Computed values

With hybrid DFT (HSE06), we obtain for orthorhombic Sn4Ga2Sr [Amm2, #38] a total magnetic moment per atom of 0.00 μB/atom.
Calculations on tetragonal CeLiNS [P4/nmm, #129] with the Bethe-Salpeter equation (on r2SCAN's bands) yield a BSE-calculated electron–hole binding energy of the lowest-lying spin-singlet exciton of 0.367 eV, a first bright exciton energy above S_1 of 0.000 meV, a total oscillator strength of the lowest bright exciton of 1.27 per nm³, a lowest bright exciton oscillator strength for optimally polarised light of 1.9 per nm³ and a ΔE_ST of 102.6 meV.
With DFT (r2SCAN), we obtain for Na2C2O4 [P21/c] a theoretical density of 2.39 g/cm^3, an E_hull (compound itself excluded from the hull) of 18 meV per atom and a crystal binding energy relative to isolated atoms of 5.24 eV atom⁻¹.
With r2SCAN+rVV10, we obtain for monoclinic TaTlOI4 [C2, #5] a theoretical density of 6.75 g/cm^3, an E_hull (compound itself excluded from the hull) of 0 meV per atom and a crystal binding energy relative to isolated atoms of 3.88 eV atom⁻¹.
With a learned potential, Reuss's bound at 300 K, on a structure that the potential relaxed and DFT didn't, we obtain for orthorhombic GaZnCu2 [Pnma, #62] a bulk modulus in the Reuss approximation at 300 K computed with a machine-learned force field of 107 GPa.
With DFT (r2SCAN), we obtain for monoclinic AsTe [C2/m, #12] a total magnetic moment per atom of 0.00 μB/atom.
With rev-vdW-DF2, we obtain for cubic InBiBa2O6 [Fm-3m, #225] a theoretical density of 7.50 g/cm^3 and an E_hull (compound itself excluded from the hull) of 6 meV per atom.
Calculations on tetragonal TlNa3Se [P4/nmm, #129] (without spin polarization) with r2SCAN+rVV10 yield a heat of formation of -0.74 eV atom⁻¹.
Calculations on rhombohedral Mo3MgN4 [R-3m, #166] with DFT (r2SCAN) yield a theoretical density of 7.79 g/cm^3, an E_hull (compound itself excluded from the hull) of 36 meV per atom, a crystal binding energy relative to isolated atoms of 5.49 eV atom⁻¹ and a D(E_F) of 0.25 per eV per atom.
With hybrid DFT (HSE06), we obtain for NaLiSO4 [I-4] a calculated E_g of 7.45 eV.
Calculations on tetragonal CuMnAs with DFT (r2SCAN) yield a calculated E_g of 0.00 eV.
Calculations on tetragonal Co2GdB2 [I4/mmm, #139] with DFT (r2SCAN) yield a heat of formation of -0.48 eV atom⁻¹.
Calculations on orthorhombic TiLi5N3 [Imm2, #44] with r2SCAN+D4 yield a V/N of 9.3 A^3/atom.
Calculations on orthorhombic Mo2SBr2 [Cmcm, #63] with r2SCAN+rVV10 yield a vertical energy spacing from the valence band edge to the next band below of 0.62 eV, a closest approach in energy of the next band to the lowest conduction band in the vicinity of the CBM of 0.10 eV, a smallest separation ΔE_min to the next band for near-edge hole states of 0.46 eV, an absolute CBM offset between spin channels of 0.00 eV, a magnitude of the exchange splitting of the valence band edge of 0.00 eV and a mean valence-band hole mass parallel to the layers of 0.45 m_0.
With r2SCAN+rVV10, we obtain for CsScCl3 [P63/mmc] a V/N of 27.8 A^3/atom. When CsScCl3 (P63/mmc) is measured, the volume is 28.28 Å³/atom (diffraction).
Calculations on tetragonal Ga2Pd8LaLi6 [I4/mmm, #139] with a learned potential, Reuss's bound at 300 K, on a structure that the potential relaxed and DFT didn't yield a bulk modulus in the Reuss approximation at 300 K computed with a machine-learned force field of 82.3 GPa.